Simulation summary

Calculations on GaInTl2Se4 [I-42m, no. 121] with LDA (remark: doubtful: it includes the strain energy of another functional's geometry) yield a formation energy referenced to the I4/mcm phases of TlInSe2 and TlGaSe2 of 1.234 meV atom⁻¹.

Calculations on rock salt titanium nitride (at 1.5 GPa) with MEAM (force field) yield a V/N of 9.5 Å³ per atom. Experiment gives TiN (Fm-3m) at ambient pressure a volume of 9.51 Å³/atom (diffraction).

With PBE, we obtain for sodium [Im-3m, no. 229] a Poisson's ratio (Voigt–Reuss–Hill average) of 0.344. When Na (Im-3m) is measured, the Poisson's ratio is 0.342 (bcc).

With WC, we obtain for zinc blende ZnSe [F-43m, no. 216] (under uniaxial strain of -2% in the [001] direction) a calculated minimum direct band gap of 1.142 eV. Measurements on unstrained ZnSe (F-43m) find a band gap of 2.69 eV (direct).

Calculations on YScAlN3 [P3m1] (-2% biaxial strain in the (0001) plane) with r2SCAN yield a calculated minimum direct band gap of 1.879 eV.

Calculations on ruthenium diselenide [Pnnm, no. 58] (fixed FeSe2 cell) with PBEsol yield a mean nearest-neighbor separation of 2.341 angstrom and an average distance from the Ru site to its 6 nearest neighbors of 2.358 angstrom.

With PBEsol, we obtain for zinc blende boron phosphide [F-43m, no. 216] (at 5 GPa) a V/N of 11.2 Å³ per atom. Measurements on BP (F-43m) at ambient pressure find a volume of 11.77 Å³/atom (diffraction).

Calculations on NaInSe2 [I4/mcm] with LDA yield a heat of formation of -0.78 eV atom⁻¹.

With r2SCAN, we obtain for L12 Ag3Mg ((001) in-plane biaxial strain of -0.8%) a D(E) averaged from about 0.2 eV below to about 0.2 eV above EF of 0.266 states/eV per atom, an average band velocity magnitude at EF of 13.26 10⁵ m/s, a direction-averaged ωp of 8.932 eV, a Drude ħω_p (ab-plane component) of 8.883 eV, a c-axis Drude plasma frequency of 9.029 eV and a direction-averaged ρλ of 8.655 10⁻¹⁶ Ω m².

With PET-OMAD-S (machine-learned potential), we obtain for PbGeSeTe [R3m, no. 160] a modulus of rigidity (Hill average) of 22.72 GPa, an E_Hill of 57.44 GPa, a second-order elastic constant C11 of 75.66 GPa, a second-order elastic constant C12 of 23.51 GPa, a second-order elastic constant C13 of 28.15 GPa and a second-order elastic constant C33 of 56.14 GPa.

Calculations on ordered In0.5Al0.5P [P3m1, no. 156] with PBEsol yield a volumetric mass density of 3.710 g/cm3, a mean nearest-neighbor separation of 2.412 angstrom, a cell length a of 3.999 angstrom, a c-axis lattice parameter of 6.585 angstrom and an average distance from the P site to its 4 nearest neighbors of 2.458 angstrom.

With PBE, we obtain for ordered PbTe0.5S0.5 [P4/mmm, no. 123] a V/N of 31.9 Å³ per atom.

Calculations on Ag2BaAs2 [I4/mmm, no. 139] (fixed BaPd2As2 cell) with PBEsol yield a (ρλ)_c of 18.07 10⁻¹⁶ Ω m².

Calculations on NbMo2 [I4/mmm] with PBE yield a minimum optical phonon frequency ω_min at the Γ point (imaginary modes negative) of 186.1 cm-1.

With rev-vdW-DF2, we obtain for rock salt barium selenide [Fm-3m, no. 225] (under uniaxial strain of -2% in the [111] direction) a V/N of 36.8 Å³ per atom. Experimentally, unstrained BaSe (Fm-3m) has a volume of 35.94 Å³/atom (diffraction).

Calculations on AlBAs2 [P-4m2] with PBEsol yield a volumetric mass density of 4.318 g/cm3, a mean nearest-neighbor separation of 2.216 angstrom, an average distance between Al and its 4 nearest neighbours of 2.406 angstrom and an average distance between B and its 4 nearest neighbours of 2.152 angstrom.

Calculations on CuAu-ordered GaAlAs2 [P-4m2] (-3.6% uniaxial strain along [001]) with HSE06@PBE yield a calculated band gap of 1.63 eV.

Calculations on AlB2N3 [I-4m2, no. 119] ((001) in-plane biaxial strain of -1.6%) with MS2 yield a strain-induced change in total energy of 8.273 meV atom⁻¹ and an average in-plane stress (σxx + σyy)/2 (tensile > 0) of -10.92 GPa.

Calculations on Y2AsPO8 [I-4m2] with PET-OMAD-S (machine-learned potential) yield a polycrystalline transverse sound velocity of 3.598 km/s and a Debye temperature derived from elastic moduli of 515.2 K.

Calculations on Ag3MgLi2 [P-3m1, no. 164] with PW91 (remark: doubtful: it includes the strain energy of another functional's geometry) yield a formation energy referenced to the Pm-3m phases of MgAg and LiAg of -0.640 meV atom⁻¹.

Calculations on beta-lead fluoride with PBEsol yield a modulus of rigidity (Hill average) of 24.08 GPa, an E_Hill of 65.45 GPa, a second-order elastic constant C11 of 113.1 GPa, a second-order elastic constant C12 of 59.58 GPa, a second-order elastic constant C44 of 22.44 GPa and a Poisson's ratio (Voigt–Reuss–Hill average) of 0.359. When PbF2 (Fm-3m) is measured, the shear modulus is 22.7 GPa (β), the Young's modulus is 60.6 GPa (β), the C11 is 88.8 GPa (cubic, single crystal, 300 K), the C12 is 47.2 GPa (cubic, single crystal, 300 K), the C44 is 24.54 GPa (cubic, single crystal, 300 K) and the Poisson's ratio is 0.33 (β).

Calculations on WVC2 [R3m] with r2SCAN yield a volumetric mass density of 8.909 g/cm3, a mean nearest-neighbor separation of 1.970 angstrom, a cell length a of 3.237 angstrom, a c-axis lattice parameter of 15.95 angstrom and an average distance from the V site to its 4 nearest neighbors of 1.959 angstrom.

Calculations on Al2CuAg [P3m1, no. 156] with SevenNet-0 (machine-learned potential) yield a minimum optical phonon frequency ω_min at the Γ point (imaginary modes negative) of 71.70 cm-1.

With PBEsol, we obtain for MgGeN2 [R-3m] (+0.8% uniaxial strain along [0001]) a second-order elastic constant C33 of 425.8 GPa, a second-order elastic constant C44 of 124.8 GPa, a strain-induced change in total energy of 0.725 meV atom⁻¹, a σ_uniaxial (tensile > 0) of 3.353 GPa, a Poisson's ratio (Voigt–Reuss–Hill average) of 0.191 and an aggregate compressional wave velocity VP of 8.483 km/s.

Calculations on Ge2Sn [I4_1/amd, no. 141] with PET-OMAD-S (machine-learned potential) yield a heat of formation of 0.04 eV atom⁻¹.

With PBEsol, we obtain for γ-magnesium orthogermanate ((001) in-plane biaxial strain of +0.75%) (remark: doubtful) a mh* (harmonic average over directions) of 0.890 m_e.

Calculations on body-centered cubic niobium with GFN1-xTB (tight binding) yield a V/N of 19.1 Å³ per atom. Experiment gives it a volume of 17.98 Å³/atom (diffraction).

With PBE, we obtain for CuAl [Pmma, no. 51] (remark: doubtful) an average band velocity magnitude at EF of 7.554 10⁵ m/s.

Calculations on AlIn2As2Sb [I-4m2, no. 119] with PET-MAD-S 1.6 (machine-learned potential) yield a minimum optical phonon frequency ω_min at the Γ point (imaginary modes negative) of 46.63 cm-1.

With r2SCAN, we obtain for palladium [Fm-3m, no. 225] (at 10 GPa) a D(E) averaged from about 0.2 eV below to about 0.2 eV above EF of 1.953 states/eV per atom, an average band velocity magnitude at EF of 3.056 10⁵ m/s, a direction-averaged ωp of 7.657 eV and a direction-averaged ρλ of 4.272 10⁻¹⁶ Ω m². Measurements on Pd (Fm-3m) at ambient pressure find a plasma energy of 6.5 eV (crystalline, Drude fit).

With r2SCAN, we obtain for delafossite copper scandium oxide [R-3m, no. 166] a calculated band gap of 2.51 eV. In experiments on it, the optical gap is 3.88 eV (3-layer polytype, powder, UV-vis absorption spectra).

With LDA, we obtain for niobium diphosphide [C2/m, no. 12] (remark: doubtful: it includes the strain energy of another functional's geometry) a heat of formation of -0.81 eV atom⁻¹.